- orthorhombic BeZnAs2 (space group Pca2_1, No. 29): HSEsol theoretical minimum direct band gap 1.66 eV, D_calc 5.48 g/cm3, signed distance to the hull of all other phases (positive above) 97 meV per atom
- TaON (space group P21/c): DFT-HSE06 theoretical minimum direct band gap 2.23 eV; vs expt.: TaON (C2/m): smallest direct gap = 2.59 eV (powder, optical)
- trigonal RbCu2PSe4 (space group P3_121, No. 152): DFT-HSE06 theoretical minimum direct band gap 1.98 eV, theoretical energy gap including spin-orbit interaction 1.92 eV
- triclinic Cs3InSb2 (space group P-1, No. 2): DFT-HSE06 theoretical minimum direct band gap 1.40 eV, theoretical energy gap including spin-orbit interaction 1.20 eV
- hexagonal LiGaGe6 (space group P6_1, No. 169): DFT-HSE06 theoretical minimum direct band gap 1.41 eV
- orthorhombic GeSiB6 (space group Imma, No. 74): DFT-HSE06 theoretical minimum direct band gap 2.40 eV, theoretical energy gap including spin-orbit interaction 2.26 eV, D_calc 3.33 g/cm3, signed distance to the hull of all other phases (positive above) -1 meV per atom
- ScNiAs (space group F-43m): DFT-r2SCAN theoretical minimum direct band gap 1.34 eV
- YZnPO (space group P4/nmm): DFT-HSE06 theoretical minimum direct band gap 2.04 eV, theoretical energy gap including spin-orbit interaction 2.01 eV, D_calc 5.09 g/cm3, signed distance to the hull of all other phases (positive above) 34 meV per atom